Simulation summary

molybdenum [#229]; DFT-r2SCAN; atomic volume 15.7 Å³ per atom [expt.: volume 15.58 Å³/atom (diffraction)]
ordered GaTe0.5Se0.5, ultrathin sheet, uniaxial strain εyy = +1%, y in-plane and ⊥ shortest lattice vector; HSE06@PBE; computed band-gap energy 1.89 eV